First-principles data

Within r2SCAN+U, Co1 Mo1 O6 Sr2 (space group C2/m) is found to have a formation energy of -2.50 eV per atom. Experiment gives Co1 Mo1 O6 Sr2 (I4/m) a formation enthalpy of -2423 kJ/mol, or -2.511 eV/atom (powder, 298.15 K, drop solution calorimetry).